Computed values

## infinite-layer CaFeO₂ [P4/mmm]
PET-OMat-S (machine-learned potential) results
volume: 13 Å³/atom
observed: volume = 12.69 Å³/atom (diffraction)

## Fe2CoNiB4 [Pm], 1 + 1 superlattice
PBEsol results
magnetic moment: 0.2 μB/atom

## Fe4CoCuNi2 [P4/mmm], 2 + 2 superlattice
PBE results
density of states within about 0.4 eV of the Fermi level: 0.964 states/eV per atom
spin polarisation near the Fermi level: -48.82 %
largest spin moment on one atom: 2.646 μB

## BiSbSTe2, sheet, two layers, turned 180°, Te over Te
r2SCAN+D4 results
remark: doubtful
ionization potential: 5.1 eV

## Al₂LaSbO₆ [P4/mmm], (1,1) superlattice
r2SCAN results
electron effective mass: 0.44 m_e

## WSSe, atomically thin sheet, bilayer, parallel stacking, S above a hollow site
PBE+D3(BJ) results
binding energy of the two layers: 0.536 J/m²

## indium scandium aluminum oxide InSc₂AlO₆ [R3]
LDA results
elastic constant C33: 277.5 GPa
elastic constant C44: 85.95 GPa
highest zone-centre vibration of the computed cell: 662.6 cm⁻¹
Poisson's ratio (Hill average): 0.316
longitudinal speed of sound in a polycrystal: 7.936 km/s
transverse speed of sound in a polycrystal: 4.113 km/s

## wurtzite CdS [P63mc]
r2SCAN results
volume: 25 Å³/atom
observed: volume = 25.12 Å³/atom (diffraction)

## zirconium titanium selenide ZrTiSe₄ [P-3m1], (1,1) superlattice
LDA results
density of states within about 0.4 eV of the Fermi level: 0.290 states/eV per atom

## gallium oxide Ga₂O₃ [Cmc2₁]
PBEsol results
electron effective mass: 0.33 m_e
observed: Ga2O3 (beta, monoclinic, C2/m): electron mass = 0.28 m_e

## In₂Al₂SbAs₂P [Pmm2], (1,1) superlattice
r2SCAN+D3(BJ) results
electron effective mass: 0.09 m_e

## Co-Cu-Al compound CoCuAl₂ [P4/mmm]
PET-OMat-S (machine-learned potential) results
formation energy: -0.4 eV/atom